First-principles data

Co6PtPd (Cm) was studied in EAM (force field) (remark: without LO-TO splitting), where its maximum zone-center phonon frequency (no LO-TO splitting) equals 280 cm^-1.

Pb₂HgSnSe₂S₂ (Pm, No. 6) was studied in PET-MAD-S 1.6 (machine-learned potential) (remark: without LO-TO splitting), where its maximum zone-center phonon frequency (no LO-TO splitting) equals 312 cm^-1.

W₄Ag (I4/m, No. 87) was studied in HSE06 hybrid DFT (remark: without LO-TO splitting), where its maximum zone-center phonon frequency (no LO-TO splitting) equals 201 cm^-1.

CIN (Pmmn, No. 59) was studied in r²SCAN+D3(BJ) (remark: without LO-TO splitting), where its maximum zone-center phonon frequency (no LO-TO splitting) equals 2221 cm^-1. When CIN (R3m) is measured, the highest zone-centre phonon is 2172 cm⁻¹ (78 K, Raman).

TaRhNi₄ (F-43m, No. 216) was studied in GGA-PBEsol (remark: without LO-TO splitting), where its maximum zone-center phonon frequency (no LO-TO splitting) equals 441 cm^-1.

Within GGA-PBEsol, Ti₅Mo₂ (I4/mmm, No. 139) (remark: without LO-TO splitting) is found to have a maximum zone-center phonon frequency (no LO-TO splitting) of 256 cm^-1.

Within PET-OMat-S (machine-learned potential), MnCoAl (I4mm, No. 107) (remark: doubtful: it relaxed to a cell whose proportions differ from the given one's by over 8%; without LO-TO splitting) is found to have a maximum zone-center phonon frequency (no LO-TO splitting) of 342 cm^-1.

V₂FeNi₅ (Cmmm, No. 65) was studied in MACE-MPA-0 (machine-learned potential) (remark: without LO-TO splitting), where its maximum zone-center phonon frequency (no LO-TO splitting) equals 283 cm^-1.

Rh₄NiAgAl₆ (C2/m, No. 12) was studied in GGA-PBEsol (remark: without LO-TO splitting), where its maximum zone-center phonon frequency (no LO-TO splitting) equals 358 cm^-1.

ScBN₂ (R3m, No. 160) was studied in HSE06 hybrid DFT (remark: without LO-TO splitting), where its maximum zone-center phonon frequency (no LO-TO splitting) equals 1027 cm^-1.

Within GGA-PBEsol, Sc4NO3 (Pm-3m) (remark: without LO-TO splitting) is found to have a maximum zone-center phonon frequency (no LO-TO splitting) of 498 cm^-1.

Within SevenNet-l3i5 (machine-learned potential), Pt4RhCu5 (C2/m) (remark: without LO-TO splitting) is found to have a maximum zone-center phonon frequency (no LO-TO splitting) of 207 cm^-1.

PtNi₄Al₅ (P4/m, No. 83) was studied in EAM (force field) (remark: doubtful: it relaxed to a cell whose proportions differ from the given one's by over 8%; without LO-TO splitting), where its maximum zone-center phonon frequency (no LO-TO splitting) equals 316 cm^-1.

Within GGA-PBEsol, Pd₈InSn₂ (C2/m, No. 12) (remark: without LO-TO splitting) is found to have a maximum zone-center phonon frequency (no LO-TO splitting) of 213 cm^-1.

ZnPtSn (F-43m, No. 216) was studied in HSE06 hybrid DFT (remark: without LO-TO splitting), where its maximum zone-center phonon frequency (no LO-TO splitting) equals 161 cm^-1.

Within SevenNet-0 (machine-learned potential), Mg2ZrTiIr2Zn2 (P-4m2) (remark: without LO-TO splitting) is found to have a maximum zone-center phonon frequency (no LO-TO splitting) of 275 cm^-1.

Pb3CdTe4 (R-3m) was studied in GFN1-xTB (tight binding) (remark: without LO-TO splitting), where its maximum zone-center phonon frequency (no LO-TO splitting) equals 162 cm^-1.

LaPb₂TaO₆ (I4/m, No. 87) was studied in MACE-MPA-0 (machine-learned potential) (remark: without LO-TO splitting), where its maximum zone-center phonon frequency (no LO-TO splitting) equals 742 cm^-1.

Within PET-OMAD-S (machine-learned potential), HfV₂SiC₄ (P3m1, No. 156) (remark: without LO-TO splitting) is found to have a maximum zone-center phonon frequency (no LO-TO splitting) of 774 cm^-1.

CsNa₂As (Fm-3m, No. 225) was studied in DFT-LDA (remark: without LO-TO splitting), where its maximum zone-center phonon frequency (no LO-TO splitting) equals 143 cm^-1.

MgHg4S3Se2 (R3m) was studied in MACE-MPA-0 (machine-learned potential) (remark: without LO-TO splitting), where its maximum zone-center phonon frequency (no LO-TO splitting) equals 311 cm^-1.

Within MACE-MPA-0 (machine-learned potential), Ba₂IrZnS₆ (Fm-3m, No. 225) (remark: without LO-TO splitting) is found to have a maximum zone-center phonon frequency (no LO-TO splitting) of 323 cm^-1.

Gd₄BiSbN₄ (P4/mmm, No. 123) was studied in r2SCAN meta-GGA (remark: without LO-TO splitting), where its maximum zone-center phonon frequency (no LO-TO splitting) equals 526 cm^-1.

Within PET-MAD-S 1.6 (machine-learned potential), Ru2As3N (Pm) (remark: without LO-TO splitting) is found to have a maximum zone-center phonon frequency (no LO-TO splitting) of 484 cm^-1.